Computed values

| crystal | symmetry | case | functional | volume [Å³/atom] | lab value |
|---|---|---|---|---|---|
| Ga2SbSeBr | Cmc21 | - | HSE06+D3 | 27.6 | - |
| NaOH | Pbcm | - | HSE06 | 9.7 | NaOH (P21/m): volume = 10.98 Å³/atom (diffraction) |
| MgHfBi | I4/mmm, no. 139 | - | r2SCAN | 24.1 | - |
| Li3AgCr2O8 | P-3 | no spin | r2SCAN | 11.4 | - |
| K3TaO4 | C2/m, no. 12 | - | r2SCAN+rVV10 | 15.9 | - |
| SeO2 | Pmc21, no. 26 | - | r2SCAN | 14.8 | SeO2 (P42/mbc): volume = 14.65 Å³/atom (173 K, diffraction) |
| TlSbP2Se6 | P21 | - | r2SCAN+rVV10 | 27.0 | - |
| Zn2(NH2)F3 | Cm, no. 8 | - | r2SCAN+rVV10 | 10.8 | - |